Computed values

| Compound | Space group | System | measured | Theory | Remark | Result |
|---|---|---|---|---|---|---|
| orthorhombic AgCoO4 | Amm2, No. 38 | - | - | PBE+rVV10L | doubtful: it includes the strain energy of another functional's geometry | formation energy -0.2 eV per atom |
| B20 cobalt monosilicide | P2_13, No. 198 | uniaxial strain ∥ [001]: -2% | - | GFN1-xTB (tight binding) | - | mean atomic volume 11 Å3/atom |
| rhombohedral NaLiNb2O6 | R3, No. 146 | uniaxial strain ∥ [0001]: +1% | - | DFT (PBEsol) | - | elastic strain energy 0.524 meV atom⁻¹; σ (uniaxial, tension positive) 1.738 GPa |
| cubic BaB6 (barium hexaboride) | Pm-3m, No. 221 | -1.2% isotropic strain within the (110) plane | unstrained BaB6 (Pm-3m): volume 11.11 Å³/atom (diffraction) | PET-OMAD-S+D3(BJ) (machine-learned potential) | - | mean atomic volume 10 Å3/atom |
| SnSe (tin monoselenide) | - | two-dimensional (2D) nanosheet | - | HSE06 hybrid DFT | - | theoretical min. direct gap 1.159 eV |
| 24R-silicon carbide | - | +1% isotropic strain within the (0001) plane | unstrained SiC (24R, R3m): band gap 2.73 eV (indirect, exciton energy gap, free-exciton binding energy not added, low temperature, optical absorption and luminescence) | DFT (PBEsol) | - | theoretical band-gap energy 1.6 eV |
| cubic PbRuO3 | Pm-3m, No. 221 | - | PbRuO3 (orthorhombic perovskite Pbnm, Pnma): bulk modulus 189.8 GPa (powder, 300 K, synchrotron XRD in diamond anvil cell) | SevenNet-0 (machine-learned potential) | - | bulk modulus K 169 GPa |
| orthorhombic BaPbSn2O6 | Amm2, No. 38 | -1.6% isotropic strain within the (001) plane | - | vdW-DF-C09 | - | mean atomic volume 14 Å3/atom |
| β-PdZn | P4/mmm, No. 123 | uniaxial strain ∥ [001]: +1.6% | - | DFT (PBEsol) | - | lowest ω_opt(Γ) (< 0 if imaginary) 173.8 cm^-1 |
| tetragonal Fe2IrNi5 | I4/mmm, No. 139 | - | - | SevenNet-0 (machine-learned potential) | - | formation energy 0.0 eV per atom |
| cubic Au (gold) | Im-3m, No. 229 | - | - | vdW-DF-cx | doubtful | N(E) within ~0.2 eV of EF 0.278 states/eV per atom |
| beta-Sn | I41/amd | -1% biaxial strain in the (001) plane | - | PET-MAD-S 1.6 (machine-learned potential) | - | elastic strain energy 1.791 meV atom⁻¹; mean in-plane normal stress in the tension-positive convention -1.061 GPa |
| hexagonal InScO3 | P6_3/mmc, No. 194 | - | - | PBE0 | - | theoretical min. direct gap 4.417 eV |
| GeSc2Se4 | - | two-dimensional (2D) nanosheet, in-plane strain: +0.75%, biaxial | - | vdW-DF-C09 | doubtful | ionization potential 5.1 eV |
| rhombohedral Fe3In2 | R-3m, No. 166 | - | - | PET-OMat-S (machine-learned potential) | - | bulk modulus K 86 GPa |
| Nd2O3 | P-3m1 | - | Nd2O3 (P321): volume 15.35 Å³/atom (diffraction) | DFT (PBEsol) | - | mean atomic volume 15 Å3/atom |